First-principles data

Calculations on TaW2Mo5 in P4/mmm with r²SCAN yield a density of states within about 0.4 eV of the Fermi level of 0.450 states/eV per atom and an energy relative to the I4/mmm order of -1.199 meV/atom. As measured, unstrained TiO2 (Pnma) has a volume of 11.43 Å³/atom (diffraction). With GFN1-xTB (tight binding), we obtain for ramsdellite TiO2 in Pnma (+2% biaxial strain in the (100) plane) a volume of 10.1 Å³ per atom. Calculations on La6As2SbBi3 in C2/m with PET-MAD-S 1.6 (machine-learned potential) (remark: without LO-TO splitting) yield a top optical phonon of 141 cm⁻¹. With GGA-PBEsol, we obtain for Fe4As3PSe4 in P-1 (ordered P-1 structure with 40% unlike-atom pairs) an energy relative to the P1 order with 50% unlike pairs of -1.027 meV/atom.